With r2SCAN+rVV10, we obtain for BaNa2O4 in C2/m a cell volume per atom of 14.5 Å3/atom.

Calculations on AgI2Li in I41/amd with r2SCAN+rVV10 yield a cell volume per atom of 27.5 Å3/atom.

With r²SCAN, we obtain for Cs2F6NaTl in R-3m a cell volume per atom of 19.0 Å3/atom.

As measured, Ca4OSb2 (I4/mmm) has a volume of 25.53 Å³/atom (diffraction). With r²SCAN, we obtain for anti-Ruddlesden-Popper Ca4OSb2 in I4/mmm a cell volume per atom of 25.5 Å3/atom.

Calculations on BaHg2Na5 in P4/mmm with r2SCAN+rVV10 yield a cell volume per atom of 32.2 Å3/atom.

With HSE06+D3, we obtain for LiNaS in P4/nmm a cell volume per atom of 16.0 Å3/atom.

With r²SCAN, we obtain for B2Nb3O12Rb3 in P31m a cell volume per atom of 13.6 Å3/atom.

In experiments on Ga5V2 (P4/mbm), the volume is 15.47 Å³/atom (diffraction). Calculations on Ga5V2 in P4/mbm with r²SCAN yield a cell volume per atom of 15.4 Å3/atom.

Calculations on MoO6Te in Pc with r²SCAN yield a cell volume per atom of 12.1 Å3/atom.

Calculations on CaRe2Si2 in I4/mmm with PBEsol yield a cell volume per atom of 17.0 Å3/atom.

In experiments on ZnMoO4 (P-1), the volume is 14.27 Å³/atom (diffraction). With r²SCAN, we obtain for zinc molybdate in Fd-3m a cell volume per atom of 13.1 Å3/atom.

With r²SCAN, we obtain for Ge2Zr3 in P4/mbm a cell volume per atom of 19.5 Å3/atom.

Calculations on BaSnSr in P4/nmm with r2SCAN+rVV10 yield a cell volume per atom of 41.9 Å3/atom.

With r²SCAN, we obtain for In2LiSb in P4/mmm a cell volume per atom of 24.0 Å3/atom.

Calculations on Ag2CsPS4 in I222 with r2SCAN+rVV10 yield a cell volume per atom of 25.1 Å3/atom.

With r2SCAN+rVV10, we obtain for zinc phosphorus triselenide in P-31c a cell volume per atom of 22.8 Å3/atom.

Calculations on Br2C2Nb4P in R3m with r2SCAN+rVV10 yield a cell volume per atom of 16.2 Å3/atom.

Calculations on Ca2HgSi in Fm-3m with r²SCAN yield a cell volume per atom of 24.9 Å3/atom.

Calculations on HfTiTc in I4mm with PBEsol yield a cell volume per atom of 16.8 Å3/atom.

In experiments on I2SSn2 (Pnma), the volume is 32.63 Å³/atom (diffraction). With r2SCAN+rVV10, we obtain for I2SSn2 in C2/m a cell volume per atom of 38.5 Å3/atom.

In the lab, HgSO4 (Pmn21) shows a volume of 12.59 Å³/atom (diffraction). Calculations on mercuric sulfate in P-42c with HSE06+D3 yield a cell volume per atom of 15.8 Å3/atom.

With r2SCAN+rVV10, we obtain for LiTh2N3 in Immm a cell volume per atom of 14.4 Å3/atom.

Calculations on CaLi2S4Sn in Pmn21 with PBEsol yield a cell volume per atom of 23.2 Å3/atom.

Calculations on LuMg2O6Sb in R3 with r²SCAN yield a cell volume per atom of 11.5 Å3/atom.